Calculated properties

scandium sesquitelluride (space group #148); PET-OMAD-S (machine-learned potential) (remark: without LO-TO splitting); highest Γ-point phonon frequency: 278 cm^-1
Bi1 O1 S2 Sc1 (space group #46); DFT-PBEsol; m<sub>h</sub>* (harmonic average over directions): 1.466 m0
Ag1 Ca6 Pt1 (space group #38), +2.25% uniaxial strain parallel to [010]; DFT-HSE06; electronic density of states near the Fermi level (within about 0.2 eV): 0.597 states/eV per atom; elastic strain energy: 1.091 meV per atom; uniaxial stress (+ tensile, − compressive): 0.502 GPa
Cu3TaS2Te2 (space group Cmm2), -1.5% uniaxial strain along [010]; DFT-PBEsol (remark: without LO-TO splitting); highest Γ-point phonon frequency: 403 cm^-1
Ba1 Pb1 Se2 (space group #166); PET-OMat-S (machine-learned potential); V/N: 34 Å³/atom
CaAgSCl (space group R3m); r²SCAN+rVV10; formation energy per atom: -1.6 eV/atom
Mn2 Pd1 Ti3 (space group #123); SevenNet-0 (machine-learned potential); bulk modulus B: 180 GPa
Br2 Ga1 I1 (space group #194); DFT (LDA) (remark: doubtful: it relaxed to a cell whose proportions differ from the given one's by over 8%); electron effective mass m*: 0.38 m0
ordered AlP<sub>0.25</sub>As<sub>0.5</sub>Sb<sub>0.25</sub> (space group #115); MS1; electron effective mass m*: 0.32 m0
HfSnPtSeS5 (space group P1); rVV10; bulk modulus B: 35 GPa
Pt5 W1 (space group #189), at 1.5 GPa; HSE12s; calculated energy band gap: 0.0 eV
Hf2ZrCN2 (space group P3m1), +3% uniaxial strain along [11-20]; rev-vdW-DF2; electronic density of states near the Fermi level (within about 0.2 eV): 0.258 states/eV per atom; elastic strain energy: 13.29 meV per atom; uniaxial stress (+ tensile, − compressive): 11.64 GPa
CaPb2Br5Cl (space group Cm); DFT-HSE06; calculated energy band gap: 4.2 eV
Al3 P2 Sb1 (space group #115); DFT-HSE06 (remark: without LO-TO splitting); highest Γ-point phonon frequency: 451 cm^-1
Al4 Sr1 Y1 (space group #119); DFT-PBEsol; bulk modulus B: 58 GPa
AgInSe2 (space group R-3m), -1.5% uniaxial strain along [1-100]; HSEsol; elastic strain energy: 1.143 meV per atom; uniaxial stress (+ tensile, − compressive): -1.281 GPa
zinc monoselenide (space group #136); WC; formation energy per atom: -0.6 eV/atom; vs measured: ZnSe (F-43m): formation enthalpy -163 kJ/mol (298 K)
Nb1 Se1 Ta1 (space group #129); HSE06+D3(BJ); calculated energy band gap: 0.0 eV
K2 O5 S2 (space group #11), -1.5% biaxial strain parallel to (001); DFT-HSE06; V/N: 18 Å³/atom; vs measured: unstrained K2 O5 S2 (P21/m): volume 17.50 Å³/atom (diffraction)
copper (space group #225); SCAN+rVV10; V/N: 11 Å³/atom; vs measured: volume 11.81 Å³/atom (diffraction)
stannite-type AZTS, -0.5% biaxial strain parallel to (110); DFT-r2SCAN; elastic strain energy: 0.376 meV per atom; average in-plane normal stress (+ tensile, − compressive): -0.528 GPa
ordered Sc<sub>0.5</sub>In<sub>0.5</sub>N (space group #141), +1.5% biaxial strain parallel to (001); MN15; calculated energy band gap: 4.1 eV
Ti2Ni2InSb (space group I-42d); DFT-PBEsol (remark: doubtful); electron effective mass m*: 0.70 m0
Ti2Ru3Ni (space group R-3m); DFT-r2SCAN; formation energy per atom: -0.2 eV/atom
Al4 As1 In2 P5 (space group #156); PET-OMAD-S (machine-learned potential); lowest Γ-point phonon frequency excluding acoustic modes (imaginary reported as negative): 40.82 cm^-1; isotropic average of the lattice thermal conductivity tensor at 300 K: 21.46 W m⁻¹ K⁻¹; κ<sub>L</sub> perpendicular to c at 300 K: 26.31 W m⁻¹ K⁻¹; κ<sub>L</sub>,c(300 K): 11.76 W m⁻¹ K⁻¹; isotropic average of the lattice thermal conductivity tensor at 300 K in the absence of isotopic disorder: 21.49 W m⁻¹ K⁻¹
Mo10 Ta1 Ti1 (space group #2); PET-MAD-S 1.6 (machine-learned potential); formation energy per atom: -0.1 eV/atom
Ti2Sn3S7Se3 (space group P3m1); PBE0-1/3+SOC; calculated E<sub>g</sub> (direct): 1.964 eV
ordered In<sub>1.5</sub>Al<sub>0.5</sub>NAs (space group #8); DFT-PBEsol; mean distance between the In site and its first-shell neighbors: 2.335 Å
In3 Mg3 Pt1 Rh2 (space group #189); DFT-HSE06; V/N: 18 Å³/atom
Mo1 O6 Ra2 Y1 (space group #225), +0.75% biaxial strain parallel to (001); PET-MAD-S 1.6 (machine-learned potential); V/N: 16 Å³/atom
Mg1 Na2 Sn1 Te4 (space group #10); SCAN+rVV10; electronic density of states near the Fermi level (within about 0.2 eV): 0.313 states/eV per atom
H6 La1 Na1 Os1 (space group #216); r²SCAN+rVV10+SOC; m<sub>h</sub>* (harmonic average over directions): 2.818 m0